Simulation summary

Formula, Space group, Case, Functional, Remark, Result, experiment
ordered Zn₀.₅Cd₀.₅Se, "P4̄m2, #115", -, Stillinger-Weber (force field), -, highest zone-center phonon frequency of the computed cell 314.7 1/cm; ΔE_mix vs. F4̄3m CdSe and F4̄3m ZnSe 14.24 meV/atom, -
Ti₃Co₃Ge₂Si, "P3, #143", -, r²SCAN, -, density of states within about 0.4 eV of the Fermi energy 0.672 states/eV per atom, -
Heusler VMn2Al, Fm-3m, -, GGA-PBEsol, "doubtful: the average over energy may be far from the value at the Fermi level itself, and can even change the other way", spin polarization ratio near the Fermi energy -75.82 %, -
ordered GaAs₀.₅Sb₀.₅, "P3m1, #156", "neutral Sb antisite on the Ga site (SbGa) (next to 1 As and 3 Sb), periodic cell with 36 atoms", DFT-LDA, -, maximum site-projected spin moment 0.000 μ_B, -
Si₂CGe, "P4̄m2, #115", "neutral Si antisite on the C site (SiC), 32-atom host supercell, chemical potentials taken from the elemental phases", GGA-PBE, doubtful: it includes the strain energy of another functional's geometry, formation enthalpy -0.21 eV, -
Pt₄O₄SeS₃, "P3m1, #156", "2D sheet, layer count 1", DFT-LDA, doubtful, E_vac − E_VBM 5.58 eV, -
B2 FeAl(110) slab, -, 10.2 Å thick film, DFT-LDA, -, density of states within about 0.2 eV of the Fermi energy 1.066 states/eV per atom; spin polarization ratio near the Fermi energy -56.52 %; maximum site-projected spin moment 1.763 μ_B, -
ordered In₀.₈Ga₀.₂Sb, "Imm2, #44", -, MACE-MPA-0+D3(BJ) (machine-learned potential), -, ΔEf -0.05 eV/atom, -
zircon-type ZrSiO₄(110) slab, -, 4.7 Å thick film, HSE06@PBE, -, calculated band-gap energy 5.91 eV, "bulk ZrSiO4 (body-centred tetragonal, I41/amd): band gap = 6.5 eV (approximate experimental value)"
CdSbS₂Br, "C2/m, #12", "neutral missing Br atom (VBr), periodic cell with 30 atoms", GGA-PBEsol, -, average nearest-neighbor outward relaxation at the defect site 0.306 Å; largest displacement magnitude among host-lattice atoms 0.307 Å, -
SnGeSe2, Cmc21, -, PET-OMat-S (machine-learned potential), -, ΔEf -0.32 eV/atom, -
ordered Ta₀.₂₅Nb₀.₇₅C, "P6̄m2, #187", "Hf replacing Nb (HfNb) (site 2 of 2), 1 of 12 replaced", GGA-PBE, -, density of states within about 0.4 eV of the Fermi energy 0.375 states/eV per atom, -
ZrAgCu₄ intermetallic, "F4̄3m, #216", "Ta replacing Zr (TaZr), 1 of 4 replaced", GGA-PBE, doubtful: it includes the strain energy of another functional's geometry, energy of substitution 1.62 eV, -
barium bismuth lead oxide (Ba₂BiPbO₆), "C2/m, #12", -, r²SCAN, -, ρ_calc 8.073 g/cm^3; mean NN distance 2.285 Å; lattice parameter a 10.59 Å; length of lattice vector b 6.107 Å; c-axis lattice parameter 6.146 Å; cell angle beta (conventional cell) 125.5 degrees, -
ordered Ge₁.₅Si₁.₅N₄, "P6̄, #174", "neutral missing N atom (VN) (next to 3 Ge), 28-atom host supercell, chemical potentials taken from the elemental phases", r²SCAN, doubtful: it includes the strain energy of another functional's geometry, formation enthalpy 3.33 eV, -
NbSSe, "Pm, #6", "Bi replacing Nb (BiNb) (next to 2 S and 4 Se), 25% Bi-doped", r²SCAN, -, density of states within about 0.4 eV of the Fermi energy 0.407 states/eV per atom, -
indium gallium aluminum nitride (In₂GaAl₃N₆), "P3m1, #156", "neutral interstitial H atom (Hᵢ), 36-atom host supercell, chemical potentials taken from the elemental phases", SevenNet-0 (machine-learned potential), -, formation enthalpy 0.43 eV, -
zinc blende GaSb, -, -, PBE+D3(BJ), doubtful: so small a gap may close between the k-points, calculated band-gap energy 0.06 eV, "band gap = 0.81 eV (zincblende, 4 K)"
HfW intermetallic, "Cmmm, #65", "(100) surface, 8.3 Å thick film", GGA-PBEsol, doubtful: it includes the strain energy of another functional's geometry, E_surf 2.42 J m-2, -
ordered Sn₀.₅Si₀.₅(100) slab, "I4̄m2, #119", 8.0 Å thick film, RPBE, -, density of states within about 0.2 eV of the Fermi energy 0.429 states/eV per atom, -
Si3CO8, C2, "neutral O vacancy (site 2 of 4), 24-atom cell, from the pure elements", PBE+D3(BJ), doubtful: it includes the strain energy of another functional's geometry, formation enthalpy 4.52 eV, -
Nb2S5, C2, "(100) surface, 11.7 Å film", HSE06+D3(BJ), -, calculated smallest valence-to-conduction band gap at the same k-point 1.313 eV, -
BaS2, C2/c, "neutral S vacancy, 24-atom cell, S-rich", RPBE, doubtful: it includes the strain energy of another functional's geometry, formation enthalpy 0.47 eV, -
AlIn3As4, P-43m, -, DFT-LDA, -, ΔEf -0.27 eV/atom, -
zirconium beryllium silicide (ZrBeSi), "P6₃/mmc, #194", "Al replacing Si (AlSi), 1 of 8 replaced", GGA-PBEsol, -, calculated electronic gap between occupied and empty levels 0.000 eV, -
face-centered cubic Pb(001) slab, -, 12.3 Å thick film, GGA-PBEsol, -, workfunction 3.82 eV, Pb (Fm-3m): work function = 4.05 eV (photoelectric)
TaMoS₂Se₂, "P6̄m2, #187", "at a (0001) biaxial strain of -3%, indices referred to the ordered structure's axes", DFT-LDA, doubtful, density of states within about 0.4 eV of the Fermi energy 0.436 states/eV per atom, -
ordered In₀.₅Al₀.₅P₀.₅As₀.₅, "Pmm2, #25", "neutral As antisite on the P site (AsP), 32-atom host supercell, chemical potentials taken from the elemental phases", GGA-PBE, -, formation enthalpy 0.12 eV, -
blue gold (AuIn₂), -, -, GGA-PBE, -, density of states within about 0.4 eV of the Fermi energy 0.357 states/eV per atom, -
WMoS2Te2, P-6m2, "P substituting for Te, 1 in 8", rev-vdW-DF2, -, energy of substitution 0.01 eV, -
Ta₃CN₂, "Imm2, #44", "Si replacing C (SiC) (site 2 of 2), 25% Si-doped", GGA-PBE, -, density of states within about 0.4 eV of the Fermi energy 0.412 states/eV per atom, -
Al₂NP(101̄0) slab, "R3̄m, #166", 4.6 Å thick film, r²SCAN, "doubtful: the k-mesh, or the interpolation on it, may be too coarse", density of states within about 0.2 eV of the Fermi energy 0.294 states/eV per atom, -